1T-TiSe2
functional: HSE06
computed E_gap: 0.00 eV
measured: band gap 0.07 eV

YLi3S3 in R-3, no. 148
functional: HSE06
computed E_gap: 3.96 eV